Computed values

[rev-vdW-DF2] Pt₃SSe₅ (P3m1, trigonal), Sb replacing Se (SbSe) (site 3 of 5), 20% Sb-doped (remark: doubtful): c = 14.75 Å
[DFT (PBE)] Cu₂O₃Sr (Cmmm, orthorhombic) (remark: doubtful): c = 3.580 Å [measured: c = 3.493 Å (290 K, powder X-ray diffraction, on the paper's own axes)]
[DFT (PBEsol)] chalcopyrite CuGaSe₂, Cl replacing Se (ClSe), 25% Cl-doped: c = 11.06 Å, average distance from the dopant site to its 4 nearest neighbors = 2.632 Å, change in average atomic volume = -2.229 %
[DFT (PBE)] O₂Si (R32, rhombohedral), Ga replacing Si (GaSi), 1 out of 9: c = 7.923 Å, average distance from the dopant site to its 4 nearest neighbors = 1.842 Å, change in average atomic volume = 3.545 %
[r2SCAN meta-GGA] ordered Ge₁.₅Si₁.₅N₄ (P31c, trigonal), Sb replacing Ge (SbGe), 1 out of 6: c = 5.864 Å, average distance from the dopant site to its 4 nearest neighbors = 2.035 Å, change in average atomic volume = 2.984 %
[rev-vdW-DF2] S₃Se₃Ti₂Zr (P3m1, trigonal), As replacing Se (AsSe) (site 1 of 3), 16.7% As-doped (remark: doubtful): c = 17.63 Å
[DFT-LDA] N₄Nb₂TaZr (P3m1, trigonal), at a (0001) biaxial strain of -2.4% (remark: doubtful): c = 11.13 Å
[r2SCAN+rVV10] GeSSb₂Te₃ (R3m, rhombohedral), Au replacing Ge (AuGe), 1 out of 4 (remark: doubtful): c = 40.90 Å
[r2SCAN meta-GGA] LiAuF6 (R-3): c = 13.64 Å [measured: a = 4.995, c = 13.704 Å]
[DFT (PBEsol)] AsGa (I4̄m2, tetragonal), at a (001) biaxial strain of -3% (remark: doubtful): c = 5.873 Å
[DFT-LDA] TaWN2 (P3m1), Mo substituting for W, 25% Mo (remark: doubtful): c = 6.083 Å
[DFT (PBE)] AgBaCuO₂ (C2/c, monoclinic) (remark: doubtful): c = 6.512 Å
[DFT (PBEsol)] CdSnSb2 (I-42d), In substituting for Sn, under +0.75% of biaxial strain in the (001) plane, 12.5% In (remark: doubtful): c = 12.80 Å
[DFT (PBEsol)] As₂NiO₄ (P4₂/mbc, tetragonal), Sn replacing As (SnAs), 1 out of 8: c = 5.698 Å, average distance from the dopant site to its 3 nearest neighbors = 2.124 Å, change in average atomic volume = -0.280 %
[rev-vdW-DF2] BN₂Sb (P3m1, trigonal), Se replacing N (SeN) (site 2 of 4), 6.25% Se-doped (remark: doubtful): c = 15.99 Å
[DFT-LDA] O₂Zr (P4₂/nmc, tetragonal), P replacing O (PO), 1 out of 16: c = 5.207 Å, average distance from the dopant site to its 10 nearest neighbors = 2.638 Å, change in average atomic volume = 7.664 %